Computed values

Calculations on the monoclinic RhPt8Al2 (001) surface [No. 12] (11.8 Å film) with HSE06 yield a DOS near E_F (about ±0.2 eV) of 0.531 states/eV per atom.

Calculations on the (110) surface of MnP-type PdSi [Pnma] (7.3 Å film) with r2SCAN yield an E_vac − E_F of 4.7 eV.

Calculations on the (110) surface of CuBiSF2 [Cmcm] (14.7 Å film) with HISS+SOC yield a calculated energy gap of 3.5 eV.

With r2SCAN, we obtain for tetragonal Ta4IrCo [No. 124] a unit-cell parameter a of 6.189 Å and a c lattice constant of 5.120 Å.

Calculations on a (010)-oriented film of CdNiF4 (about 10 Å thick ({110} on the underlying tetragonal axes)) with HSEsol yield a net magnetic moment μ of 0.3 μ_B/atom.

Calculations on SiN [Pnnm] with r2SCAN0 yield a median optical transition energy E_med of 10.33 eV.

Calculations on NaBeSb [P4/nmm] with r2SCAN yield a mean atomic volume of 21 A^3/atom. As measured, NaBeSb (P63/mmc) has a volume of 23.10 Å³/atom (diffraction).

Calculations on the neutral O interstitial in trigonal ordered Zr0.2Ti0.8S2 [No. 164] (45-atom cell, from the pure elements) with r2SCAN+D3(BJ)-ATM yield a ΔE_f of -0.9 eV.

Calculations on a neutral Ru vacancy in tetragonal RuIr6Ga [No. 123] (32-atom cell, from the pure elements) with rev-vdW-DF2 (remark: doubtful: it includes the strain energy of another functional's geometry) yield a ΔE_f of 2.8 eV.

With r2SCAN, we obtain for a neutral As vacancy (4-fold site) in tetragonal La2Ir4CuAs3 [No. 115] (40-atom cell, from the pure elements) a ΔE_f of 3.5 eV.

With HSE06, we obtain for HfZr3CN3 [P4mm] (remark: doubtful: it includes the strain energy of another functional's geometry) an enthalpy of formation of -1.7 eV atom⁻¹.

Calculations on a Pb dopant on an Al site (10-fold site) in monoclinic LaMn4Al8 [No. 12] (1 in 16) with PET-OMat-S (machine-learned potential) (remark: not the ground state) yield a ΔE_sub of 1.7 eV.

With r2SCAN, we obtain for an Al dopant on a Ge site in tetragonal ordered Ge0.5Si0.5O2 [No. 82] (1 in 5) a unit-cell parameter a of 4.996 Å, a c lattice constant of 7.539 Å, an average distance from the dopant site to its 4 nearest neighbors of 1.735 Å and a volume change per atom of 2.750 %.

Calculations on the tetragonal MgY2Sc (110) surface [No. 99] (12.4 Å film) with PET-OMat-S (machine-learned potential) yield a surface energy γ of 0.8 J/m2.

Calculations on Ga4AlBN4Bi2 [Cm] with r2SCAN yield an average bond length from Bi to its 4 closest atoms of 2.798 Å.

Calculations on a P dopant on a S site (next to 1 Mg and 3 Zn) in monoclinic ordered Mg0.25Zn0.75S0.5Te0.5 [No. 6] (1 in 8) with HSE06 (remark: doubtful: the k-mesh, or the interpolation on it, may be too coarse) yield a calculated largest spacing between adjacent energy levels near the Fermi level of 1.527 eV.